Calculated properties

compound, symmetry, system, theory, remark, volume [Å^3/atom], experiment
C12H9NOS2, No. 14, -, rVV10, doubtful: the cell isn't fully relaxed, 10.7, "volume = 11.04 Å³/atom (100 K, diffraction)"
Ga8N2AsP3Sb2, No. 5, -, DFT (r2SCAN), -, 19.5, -
Ta2W3Ti2, No. 166, -, DFT (PBEsol), -, 16.1, -
PbTe, No. 63, -, r²SCAN+rVV10, -, 34.0, "PbTe (Fm-3m): volume = 33.61 Å³/atom (298 K, diffraction)"
ordered Ta0.5Nb0.5As, No. 44, +1.2% isotropic strain within the (001) plane, DFT (r2SCAN), -, 17.7, -
Co2NiAl3, P4/mmm, -, DFT (PBEsol), -, 11.4, -
ordered In0.5Ga0.5P, No. 156, -4.5% isotropic strain within the (0001) plane, PET-OMAD-S (machine-learned potential), -, 21.3, -
Ni2PtAl3, No. 156, -, DFT (PBEsol), -, 13.4, -
InGa5P2Sb4, No. 156, under 2 GPa, DFT (PBEsol), -, 25.7, -
TiIrCuIn, No. 216, -, PET-OMat-S (machine-learned potential), -, 15.8, -
Nb8Au, No. 139, -, hybrid DFT (HSE06), -, 17.8, -
RuCl2F6, No. 148, -, DFT (LDA), -, 14.0, -
Ca8Bi3AsO2, No. 38, -, MACE-MPA-0 (machine-learned potential), -, 26.5, -
Sc2IrCoGa4, No. 38, -2% isotropic strain within the (001) plane, DFT (PBEsol), -, 15.5, -
Ti4SnSb, P-6m2, -, DFT (PBEsol), -, 17.6, -
BaAgNiAl5, Imm2, -, DFT (PBEsol), -, 19.1, -
Pb2Zn4SSe5, Cm, -, DFT (r2SCAN), -, 26.3, -
TiMoNi2Al4, No. 25, -, hybrid DFT (HSE06), -, 13.8, -
K2TiBr4I2, C2/m, at 6 GPa, hybrid DFT (HSE06), -, 27.8, -
BaTeBr, No. 71, -, hybrid DFT (HSE06), -, 40.0, -
Ni, No. 225, +0.5% isotropic strain within the (110) plane, DFT (LDA), -, 10.1, "unstrained Ni (Fm-3m): volume = 10.94 Å³/atom (293 K, diffraction)"
La3Pt3Bi4, No. 220, -, DFT (PBEsol), -, 25.8, -
Rb2GeBr3Cl2I, No. 1, -, DFT (PBEsol), -, 31.5, -
Cr2Ru3Ga, P4/mmm, -, SevenNet-0 (machine-learned potential), -, 13.3, -
PtRhNiAl3, No. 99, -, DFT (r2SCAN), -, 13.1, -
ScU3Cu8Si8, No. 107, +4.5% isotropic strain within the (001) plane, DFT (PBEsol), -, 15.5, -
MgGeZnSe3, No. 156, under 0.5 GPa, hybrid DFT (HSE06), -, 20.5, -
Na2LiAu3C6, No. 155, -, DFT (LDA), -, 17.8, -
Y3PbC, No. 221, -, DFT (PBEsol), -, 22.9, -
Hf2VB6, No. 191, -, DFT (r2SCAN), -, 9.2, -
Pt2AgS4, P2/m, -, DFT (r2SCAN), -, 19.5, -
Ag15P4S16Cl3, No. 220, +1.5% isotropic strain within the (110) plane, DFT (PBEsol), "doubtful: the cells may differ in a second way, such as a distortion that only some of them made, so their differences needn't come from the stated change", 20.7, unstrained Ag15P4S16Cl3 (I-43d): volume = 21.49 Å³/atom (diffraction)